First-principles data

formula & symmetry & case & method & IP [eV] & experiment \\
\hline
Cs$_{2}$NaLiHfO$_{4}$ & P$\bar{1}$ & (010) face & DFT (r2SCAN) & 3.62 & - \\
cuprite Cu$_{2}$O & - & (111) face & r²SCAN+rVV10 & 5.01 & ionisation energy 5.78 eV ((111) face, 90 K, 6 eV laser photoemission) \\
LaY3Rh3PtSbTe3 & P63mc & (11-20) surface & r²SCAN+rVV10 & 3.52 & - \\
Cu2MgZrO4 & C2/m & (111) surface & DFT (r2SCAN) & 4.85 & - \\
CaNi2O4 & P21/m & (010) surface & DFT (r2SCAN) & 4.68 & - \\
La$_{3}$Sc$_{2}$Al$_{3}$O$_{12}$ & Ia$\bar{3}$d & (110) face & DFT (r2SCAN) & 4.47 & - \\
CdAlSbSe & Pmn2$_{1}$ & (010) face & r²SCAN+rVV10 & 4.94 & - \\
CuTaCOF$_{6}$ & P2$_{1}$3 & (100) face & r²SCAN+U+rVV10 & 7.75 & - \\
PbGeO$_{4}$ & I4$_{1}$/a & (001) face & DFT (r2SCAN) & 8.15 & - \\
PbBi$_{2}$Te$_{2}$Se$_{2}$ & R$\bar{3}$m & (0001) face & r²SCAN+rVV10 & 5.67 & - \\
Ca$_{6}$FeN$_{5}$ & Pbcm & (101) face & DFT (r2SCAN) & 1.80 & - \\
ZnIn$_{2}$As$_{2}$Br$_{2}$ & Pmn2$_{1}$ & (010) face & DFT (r2SCAN) & 7.48 & - \\
Ag$_{2}$Zn$_{2}$ThSiO$_{4}$(AsO$_{4}$)$_{2}$ & C2/c & (010) face & DFT (r2SCAN) & 5.86 & - \\
TlAlTe$_{2}$ & I4/mcm & (110) face & r²SCAN+rVV10 & 4.70 & - \\
IrSbS$_{3}$ & Pnma & (001) face & DFT (r2SCAN) & 4.92 & - \\
Na$_{4}$Sr(CN$_{2}$)$_{3}$ & Im$\bar{3}$m & (100) face & DFT (r2SCAN) & 3.48 & - \\